Calculations on AlAs2Ga [#156] with PBE+D3(BJ) yield a volume of 22.8 Å³ per atom.
With DFT (PBEsol), we obtain for AsIn3P2 [#44] a volume of 26.3 Å³ per atom.
With DFT (PBE), we obtain for CrMoCN [P3m1] (remark: doubtful) a volume of 9.3 Å³ per atom.
With MACE-MPA-0 (machine-learned potential), we obtain for InN4Sc3 [#12] a volume of 11.8 Å³ per atom.
With PBE+D3, we obtain for CdHgTe2 [#115] a volume of 34.7 Å³ per atom.
Calculations on GePb [#216] with PET-MAD-S 1.6 (machine-learned potential) yield a volume of 32.3 Å³ per atom.
Calculations on Hf4N3 [#139] with DFT (PBEsol) yield a volume of 12.9 Å³ per atom.
Calculations on RuSi [R-3m] with PET-OMAD-S (machine-learned potential) yield a volume of 12.3 Å³ per atom.
With PBE+D3(BJ), we obtain for Sn2S3Se [Cm] a volume of 23.3 Å³ per atom.
Calculations on CGe2Si5 [#82] with DFT (PBE) yield a volume of 18.0 Å³ per atom.
When LiRbS (P4/nmm) is measured, the volume is 23.67 Å³/atom (diffraction). Calculations on LiRbS [#129] with DFT (PBEsol) yield a volume of 22.9 Å³ per atom.
With MEAM (force field), we obtain for CoFe2Ni [#47] (remark: doubtful: it relaxed to a cell whose proportions differ from the given one's by over 8%) a volume of 11.5 Å³ per atom.
As measured, Os (P63/mmc) has a volume of 13.99 Å³/atom (diffraction). With PET-MAD-S 1.6 (machine-learned potential), we obtain for Os [#63] a volume of 14.1 Å³ per atom.
Calculations on BaO6SnSrTi [#47] with MACE-MPA-0 (machine-learned potential) yield a volume of 13.4 Å³ per atom.
With rev-vdW-DF2, we obtain for L10 PdAu [P4/mmm] a volume of 16.2 Å³ per atom.
Calculations on SSeSn [#12] with PBE+D3(BJ) yield a volume of 24.0 Å³ per atom.